DFT results

PET-MAD-S 1.6 (machine-learned potential) predicts that Na3F2Cl (space group P-3m1) (remark: without LO-TO splitting) has a highest phonon wavenumber at q = 0 (without LO–TO splitting) of 320 1/cm.
rVV10 predicts that La2SeF2Cl2 (space group R-3m) (+2.4% uniaxial strain along [1-100]) (remark: without LO-TO splitting) has a highest phonon wavenumber at q = 0 (without LO–TO splitting) of 309 1/cm.
DFT (PBEsol) predicts that ordered In₀.₅Al₀.₅Zn (space group P4/mmm) (remark: without LO-TO splitting) has a highest phonon wavenumber at q = 0 (without LO–TO splitting) of 228 1/cm.
hybrid DFT (HSE06) predicts that Al₅Sn (space group Cmmm) (remark: without LO-TO splitting) has a highest phonon wavenumber at q = 0 (without LO–TO splitting) of 287 1/cm.
hybrid DFT (HSE06) predicts that ordered Ba₀.₇₅Sr₀.₂₅C₂ (space group C2) (+1.8% shear strain between [100] and [010]) (remark: without LO-TO splitting) has a highest phonon wavenumber at q = 0 (without LO–TO splitting) of 1939 1/cm.
DFT (r2SCAN) predicts that Fe₅Pb (space group P3̄m1) (remark: without LO-TO splitting) has a highest phonon wavenumber at q = 0 (without LO–TO splitting) of 271 1/cm.
DFT (r2SCAN) gives CdZnGe2Bi4 (space group I-4) (-3% biaxial strain in the (001) plane) (remark: without LO-TO splitting) a highest phonon wavenumber at q = 0 (without LO–TO splitting) of 192 1/cm.
In the lab, VO2 (low-temperature phase, P21/c) shows a highest zone-centre phonon of 710 cm⁻¹ (infrared-active, E perpendicular to a_m, infrared spectroscopy). DFT (PBEsol) predicts that paramontroseite VO₂ (remark: without LO-TO splitting) has a highest phonon wavenumber at q = 0 (without LO–TO splitting) of 646 1/cm.
HSEsol predicts that PtPdAgIn (space group Pmmm) (remark: without LO-TO splitting) has a highest phonon wavenumber at q = 0 (without LO–TO splitting) of 197 1/cm.
DFT (PBEsol) predicts that AlB₄N₅ (space group I4̄m2) (-2.25% biaxial strain in the (001) plane, other dimensions held) (remark: without LO-TO splitting) has a highest phonon wavenumber at q = 0 (without LO–TO splitting) of 1241 1/cm.
DFT (PBEsol) predicts that AgCuBr₆ (space group P312) (remark: without LO-TO splitting) has a highest phonon wavenumber at q = 0 (without LO–TO splitting) of 179 1/cm.
hybrid DFT (HSE06) gives LaIrSiN (space group P4/nmm) (remark: without LO-TO splitting) a highest phonon wavenumber at q = 0 (without LO–TO splitting) of 833 1/cm.
DFT (r2SCAN) predicts that ordered BaZr₀.₅Ti₀.₅O₃ (space group Fm3̄m) (-1.5% uniaxial strain along [111]) (remark: without LO-TO splitting) has a highest phonon wavenumber at q = 0 (without LO–TO splitting) of 789 1/cm.
When unstrained ZnAl2O4 (Fd-3m) is measured, the highest zone-centre phonon is 758 cm⁻¹ (single crystal, Raman). DFT (r2SCAN) predicts that gahnite (ZnAl₂O₄) (-2.25% uniaxial strain along [111]) (remark: without LO-TO splitting) has a highest phonon wavenumber at q = 0 (without LO–TO splitting) of 793 1/cm.
DFT (PBEsol) predicts that RhCuGa2 (space group I-4m2) (remark: without LO-TO splitting) has a highest phonon wavenumber at q = 0 (without LO–TO splitting) of 217 1/cm.
MACE-MPA-0 (machine-learned potential) gives TiPtNiZn (space group I-4m2) (remark: without LO-TO splitting) a highest phonon wavenumber at q = 0 (without LO–TO splitting) of 237 1/cm.
DFT (r2SCAN) gives CrFe₂Ni (space group P4/mmm) (at 2.5 GPa) (remark: doubtful; without LO-TO splitting) a highest phonon wavenumber at q = 0 (without LO–TO splitting) of 305 1/cm.
PET-OMAD-S+D3(BJ) (machine-learned potential) gives ordered Mg₀.₂Zn₀.₈Se (space group R3m) (remark: without LO-TO splitting) a highest phonon wavenumber at q = 0 (without LO–TO splitting) of 337 1/cm.
PET-MAD-S 1.6 (machine-learned potential) gives Ti₂Sn (space group P6₃/mmc) (at 12 GPa) (remark: without LO-TO splitting) a highest phonon wavenumber at q = 0 (without LO–TO splitting) of 319 1/cm.
DFT (PBEsol) gives MgCu2SnSe4 (space group P-42m) (remark: without LO-TO splitting) a highest phonon wavenumber at q = 0 (without LO–TO splitting) of 303 1/cm.
hybrid DFT (HSE06) predicts that ordered Cd₀.₄Hg₀.₄Zn₀.₂S (space group R3m) (+1.5% biaxial strain in the (0001) plane) (remark: without LO-TO splitting) has a highest phonon wavenumber at q = 0 (without LO–TO splitting) of 317 1/cm.
r2SCAN+D3(BJ) predicts that RbHS (space group Cmcm) (remark: without LO-TO splitting) has a highest phonon wavenumber at q = 0 (without LO–TO splitting) of 2636 1/cm.
DFT (r2SCAN) predicts that HfFeGa5 (space group P4/mmm) (-2.4% uniaxial strain along [100]) (remark: without LO-TO splitting) has a highest phonon wavenumber at q = 0 (without LO–TO splitting) of 324 1/cm.
DFT (PBEsol) predicts that Y₂PTe (space group R3̄m) (remark: without LO-TO splitting) has a highest phonon wavenumber at q = 0 (without LO–TO splitting) of 302 1/cm.